First-principles data

Ti5Mg2C2N5 [#71]
functional: r²SCAN
formation energy: -1.44 eV/atom

Zn2NiSc3N [#227]
functional: r²SCAN
formation energy: -0.89 eV/atom

BN [F-43m]
functional: HSE
formation energy: -1.29 eV/atom
measured: formation enthalpy -266.9 kJ/mol (powder, 298.15 K, fluorine bomb calorimetry)

La2Ba2GeS3 [#51]
functional: r2SCAN+rVV10
formation energy: -2.05 eV/atom

GaCa3O [#221], NM calculation
functional: r²SCAN
formation energy: -1.51 eV/atom

Ca2Hf2Al6C7 [P-3m1]
functional: r²SCAN
formation energy: -0.44 eV/atom

IrK3O5 [#1], NM calculation
functional: r²SCAN
formation energy: -1.26 eV/atom

U5Ge3 [#140], NM calculation
functional: r²SCAN
formation energy: -0.12 eV/atom
measured: U5Ge3 (P63/mcm): formation enthalpy -0.305 eV/atom (298 K)

NaBC [#187]
functional: r²SCAN
formation energy: -0.12 eV/atom

CuGaAl2S5 [C2]
functional: r²SCAN
formation energy: -1.00 eV/atom

Ba8IrV15O64Se8 [#6]
functional: r²SCAN
formation energy: -2.24 eV/atom

Hg2GeSe4 [#82]
functional: r²SCAN
formation energy: -0.29 eV/atom

TcMo3W24GeAs [#99]
functional: r²SCAN
formation energy: 0.00 eV/atom

Ta14Te7Se19 [R3]
functional: r2SCAN+rVV10
formation energy: -0.75 eV/atom

ordered Y2Mg0.25Cd0.75Se4 [#115]
functional: r2SCAN+rVV10
formation energy: -1.82 eV/atom

lutetium oxysulfide (Lu2O2S) [#194]
functional: r²SCAN
formation energy: -3.45 eV/atom

AgAsO3 [#201], NM calculation
functional: r²SCAN
formation energy: -0.93 eV/atom

Au7Pd3 [#12]
functional: r²SCAN
formation energy: -0.08 eV/atom

β-bismuth tetratitanate
functional: r²SCAN
formation energy: -2.75 eV/atom

Ho5Ir4Si10 [P4/mbm]
functional: r²SCAN
formation energy: -0.96 eV/atom

V2Tl3RbO7 [#164]
functional: r²SCAN
formation energy: -2.04 eV/atom

CuSi2P3 [#36]
functional: HSE06+D3
formation energy: -0.25 eV/atom

Re2TiNi2TeO14 [#143]
functional: r2SCAN+U+rVV10
formation energy: -1.76 eV/atom

Zn(NH2)F [Pmm2]
functional: r²SCAN
formation energy: -1.03 eV/atom